Computed values

crystal	space group	system	experimental value	functional	result
Tl2AgGa3Al4S12	P2_1, monoclinic	temperature: 300	-	Boltzmann equation in r²SCAN	mean lattice thermal conductivity at 300 K by the Boltzmann equation in r2SCAN 0.44 W/(m K); lattice thermal conductivity in its worst direction at 300 K by the Boltzmann equation in r2SCAN 0.34 W/(m K); ratio of the best direction's lattice thermal conductivity to the worst's at 300 K by the Boltzmann equation in r2SCAN 1.64; mean width of the phonons, as a share of their frequency, in r2SCAN at 300 K 4.3 %; share of the lattice thermal conductivity that is tunnelling between modes in r2SCAN at 300 K 50 %
rutile NbO2	-	-	-	r²SCAN+rVV10, from the Fermi surface	mean plasma frequency 4.63 eV
TiV2O7	Pa-3, cubic	window: 700 1400	-	r²SCAN	strongest Raman line between 700 and 1400 cm⁻¹ 744 cm⁻¹; scattering efficiency of the strongest Raman line between 700 and 1400 cm⁻¹ 2310.3 10⁻⁹ per cm and steradian; scattering efficiency of all the Raman lines between 700 and 1400 cm⁻¹, longitudinal ones aside 2939.3 10⁻⁹ per cm and steradian; share of the strongest Raman line between 700 and 1400 cm⁻¹ in the spectrum's area 55 %; highest vibration at Γ, without the longitudinal shift 1050 cm⁻¹
MgO	-	-	volume 9.35 Å³/atom (300 K, diffraction)	HSE	volume 9 Å³/atom
K6Na6WO6	R-3	-	-	r²SCAN	width of the clear window above the lowest plasmon 0.00 eV; width of the hyperbolic range of photon energy 0.00 eV; chroma C* 34; lightness L* 60; redness a* 11; yellowness b* 32
Fe4CoGa	P4/mmm, tetragonal	-	-	r²SCAN	volume 12 Å³/atom
LiCoGa2	Fm-3m, cubic	-	-	r²SCAN+rVV10	bulk modulus 111 GPa
CsGaSnTe4	P4/n, tetragonal	-	-	r²SCAN+rVV10	volume 41 Å³/atom
MoTe2	R-3m, rhombohedral	temperature: 600, bands: hse06, carriers: electrons, doping: 19	-	perturbation theory (r²SCAN)	electronic permittivity, as AMSET was given it 15.2
AuSbTe	P-1	(010) surface	-	r²SCAN+rVV10	surface energy 0.3 J/m2
In2Te	P-3m1	(0001) surface	-	r²SCAN+rVV10	work function 3.8 eV
Au2TlSb	Pmc21	-	-	r²SCAN	magnetic moment 0.0 μB/atom
Rb2ZrF5	P4/mmm, tetragonal	-	-	r²SCAN+rVV10	formation energy -3.3 eV/atom
BP	P6_3mc, hexagonal	temperature: 300	BP (zincblende, F-43m): thermal conductivity 4.6 W/(cm K)	Boltzmann equation in r²SCAN+rVV10	mean lattice thermal conductivity in r2SCAN with dispersion forces at 300 K 372.9 W/(m K); lattice thermal conductivity in its worst direction at 300 K by the Boltzmann equation in r2SCAN 310.52 W/(m K); ratio of the best direction's lattice thermal conductivity to the worst's at 300 K by the Boltzmann equation in r2SCAN 1.30; mean width of the phonons, as a share of their frequency, at 300 K by the Boltzmann equation in r2SCAN 0.15 %; share of the lattice thermal conductivity that is tunnelling between modes at 300 K by the Boltzmann equation in r2SCAN 0.04 %
Ga4SnSb3	I-42m, tetragonal	(103) facet	-	r²SCAN	surface energy 0.6 J/m2
Sr2RhCd	P2_1/m, monoclinic	-	-	r²SCAN	volume 30 Å³/atom
WAs2Te2	R3m	-	-	r²SCAN+rVV10	volume 26 Å³/atom
rock salt MgTe	-	-	-	r²SCAN	bulk modulus 50 GPa
MoO2Cl2	Cmc21	-	-	r²SCAN with independent particles and HSE06's gap, at long wavelengths	long-wave birefringence by independent particles 0.310; long-wave refractive index by independent particles 2.12
Sc2PS	R-3m	-	-	GGA-PBEsol	formation energy -1.8 eV/atom
K2NiF4-type Ba2RuO4	I4/mmm, tetragonal	-	-	r²SCAN+DMFT at 600 K, paramagnetic, with an assumed rate for phonons	resistivity at 600 K by DMFT 292 μΩ cm
Sc10TaNb9O40	C2, monoclinic	-	-	r²SCAN	electronic permittivity 5.16; lowest optical vibration at Γ 87 cm⁻¹; highest vibration at Γ, with the longitudinal shift 835 cm⁻¹; mean frequency of the polar vibrations 114 cm⁻¹
Hg2As3P	P2_1, monoclinic	temperature: 600, carriers: holes, doping: 19	-	r²SCAN's bands with HSE06's correction to the gap (with spin-orbit coupling)	calculated band gap with spin-orbit coupling 1.05 eV
SrPt2B2C	I4/mmm, tetragonal	-	-	r²SCAN	magnetic moment 0.0 μB/atom
CuAgP4	P2_1, monoclinic	temperature: 600, carriers: holes, doping: 19	-	r²SCAN's bands with HSE06's correction to the gap (with spin-orbit coupling)	calculated band gap with spin-orbit coupling 1.46 eV
AgBi8Cu7O8Se2S6	Pm, monoclinic	-	-	r²SCAN+rVV10	volume 17 Å³/atom
Ca3BeO	Pm-3m	-	-	r²SCAN	magnetic moment 0.0 μB/atom
MgBe2Sc2Ti2O10	P2_1/c, monoclinic	-	-	r²SCAN	magnetic moment 0.0 μB/atom
GaAl4As5	R3m	-	-	r²SCAN+rVV10	shear modulus 45 GPa; Young's modulus 112 GPa
ScSe2	Pnma, orthorhombic	-	-	r²SCAN	shear modulus 20 GPa; Young's modulus 53 GPa
HfO2	Pbcn, orthorhombic	-	-	r²SCAN, without spin-orbit coupling, over all directions	electron effective mass 1.06 m_e
GeSiN2	Pna2_1, orthorhombic	-	-	r²SCAN	density 3.91 g/cm³; energy above competing phases 256 meV/atom; cohesive energy 5.07 eV/atom